DFT results

Q: What does r2SCAN give for RbSiH₂ [C2, No. 5] (+2% biaxial strain in the (100) plane)?
A: The lattice constant b is 5.585 Å, the lattice constant c is 8.146 Å, the density is 1.937 g/cm³, the mean distance to the nearest neighbour is 1.885 Å, the shortest distance from Si to its first shell of neighbours is 1.537 Å and the longest distance from Si to its first shell of neighbours is 1.543 Å.

Q: What does PBEsol give for Ti₄LiAg [P4/mmm, No. 123]?
A: The density is 4.891 g/cm³, the mean distance to the nearest neighbour is 2.764 Å, the lattice constant a is 2.808 Å, the lattice constant c is 13.19 Å and the mean distance from the Li site to its 12 nearest neighbours is 3.094 Å.

Q: What does HSE06 give for NaInGa2S4 [I4/m]?
A: The electron effective mass is 0.52 electron masses.

Q: What does evGW@r2SCAN give for BaSrScNbO6 [Cm] (-0.5% biaxial strain in the (001) plane)?
A: The theoretical band gap is 5.32 eV.

Task: estimate the HSE06 result for YZrCu2 [Fm-3m] (remark: doubtful).
Answer: formation energy -0.08 eV per atom

Task: estimate the PBEsol result for Cs₂Te (caesium telluride) [Fm3̄m, No. 225].
Answer: volume 56.8 Å³ per atom

Task: estimate the MACE-MPA-0 (machine-learned potential) result for AgCd₂GaSe₂S₂ [Fmm2, No. 42].
Answer: transverse speed of sound in a polycrystal 1.760 km/s and elastic Debye temperature 198.8 K

Q: What does r2SCAN+D3(BJ)-ATM give for Al₄GaN₅ [Immm, No. 71] (remark: without LO-TO splitting)?
A: The highest zone-center phonon is 807 cm⁻¹.

Task: estimate the BLYP result for La₂PtPdP₂ [P6̄m2, No. 187].
Answer: density of states within about 0.2 eV of the Fermi level 0.271 states/eV per atom

Q: What does LDA give for Ti2ZnGe [I4/mmm]?
A: The volume is 14.4 Å³ per atom.

Task: estimate the PBEsol result for BaSr₄N₂O₂ [C2/m, No. 12] (remark: doubtful).
Answer: mean electronic relative permittivity 6.366 and long-wavelength refractive index (mean over directions) 2.523

Q: What does AM05 give for La₂C₂N₄IBr [Pm, No. 6] (remark: doubtful)?
A: The hole mass (harmonic mean over directions) is 0.736 m_e.

Q: What does N12 give for InNiF6 [R-3]?
A: The magnetic moment is 0.12 μB per atom.

Task: estimate the r2SCAN50 result for chalcopyrite magnesium silicon nitride.
Answer: theoretical smallest direct gap 7.876 eV
Experiment gives MgSiN2 (Pna21) a smallest direct gap of 6.35 eV (film, optical transmittance).

Q: What does AM05+U give for Cu₃VS₃Se [R3m, No. 160] (-0.75% uniaxial strain along [11-20])?
A: The volume is 19.9 Å³ per atom.

Task: estimate the PBEsol result for MnFeAuC [P2/m, No. 10].
Answer: theoretical band gap 0.00 eV